DFT results

r²SCAN predicts that HgIn4P4Se in R3m (on the lattice of HgIn4P4S) has a CBM effective mass of 0.07 m0.
r²SCAN gives rhombohedral ZnMn$_2$TiO$_6$ in #146 ((0001) in-plane biaxial strain of +1.5%) a highest spin magnetic moment among all atomic sites of 4.179 μ_B, a strain energy of 5.346 meV/atom and an average in-plane stress (tensile positive) of 5.570 GPa.
AM05 gives orthorhombic HfCoNiSi$_2$ in #66 ((001) in-plane biaxial strain of -1.2%) a DOS near E$_F$ (about ±0.2 eV) of 0.605 states/eV per atom.
PET-MAD-S 1.6 (machine-learned potential) predicts that MgTaPd2 in Cmmm has a B$_0$ of 133 GPa.
MS-B86bl gives cubic NbCoNiAl in #216 (remark: doubtful) a highest spin magnetic moment among all atomic sites of 1.249 μ_B.
PBEsol predicts that hexagonal NpBr$_3$ in #176 ((0001) in-plane biaxial strain of +1.6%) has a V/N of 29.0 Å3/atom. Experimentally, unstrained NpBr3 (P63/m) has a volume of 29.73 Å³/atom (diffraction).
PBEsol gives monoclinic Pd$_8$SbP$_2$ in #12 ((100) in-plane biaxial strain of -1.5%) a DOS near E$_F$ (about ±0.4 eV) of 0.361 states/eV per atom, a strain energy of 5.878 meV/atom and an average in-plane stress (tensile positive) of -4.332 GPa.
HSE12s predicts that IrCo2PdGa4 in R-3m has a calculated bandgap energy of 0.00 eV.